Simulation summary

compound  symmetry  lab value  method  remark  calculated energy band gap [eV]
NaB3C  Pnma  -  HSE06 hybrid DFT  -  1.78
monoclinic BaCaP₂Se₆  P2₁, No. 4  -  HSEsol  -  3.14
monoclinic YCl₃  C2/m, No. 12  -  HSE06 hybrid DFT  -  6.02
monoclinic Pb₂OI₂  P2₁/m, No. 11  -  HSE06 hybrid DFT  -  1.68
cubic PrTmF₆  Fm3̄m, No. 225  -  DFT (PBE)  4f levels left out  7.00
orthorhombic TaNTe  Pmmn, No. 59  -  HSE06 hybrid DFT  -  0.00
orthorhombic LaNiC₂  Amm2, No. 38  band gap 0 eV (a metal, no gap)  DFT (PBE)  -  0.00
PbMg2F6  P4/mmm  -  HSE06 hybrid DFT  -  6.73
trigonal CaMg₃Se₄  P3m1, No. 156  -  DD-r²SCANH with spin-orbit coupling  -  2.48
CaCO3  Pnma  -  DFT (PBE)  -  4.77
BiSeBr  Pnma  optical gap 1.54 eV (light polarised E perpendicular to c)  an optimally tuned hybrid with spin-orbit coupling  -  1.85
cubic Cs₂AgBiF₆  Fm3̄m, No. 225  -  r²SCAN+rVV10  -  3.11
monoclinic (ClO₂)BF₄  Cc, No. 9  -  r²SCAN+rVV10  -  2.58
monoclinic ZnSn₂Cl₆  C2, No. 5  -  HSE06 hybrid DFT  -  3.86
trigonal Pb₇Th₃Si₆O₂₅  P3, No. 143  -  HSE06 hybrid DFT  -  3.88
orthorhombic Cu₂SiTe₃  Imm2, No. 44  -  HSE06 with spin-orbit coupling  -  0.00